C10H2I2O2S2 (P21/c): calculated and measured properties

Volume
- calculated, r2SCAN+D4: 16.34 Å³/atom
- calculated, r2SCAN+D3(BJ): 16.21 Å³/atom
- calculated, CHGNet 0.3.0+D3(BJ) (machine-learned potential): 15.34 Å³/atom
- calculated, rVV10: 15.9 Å³/atom
- calculated, r2SCAN+rVV10: 15.92 Å³/atom
- calculated, HSE06+D3(BJ): 16.07 Å³/atom
- experiment: 16.37 Å³/atom (93 K, diffraction)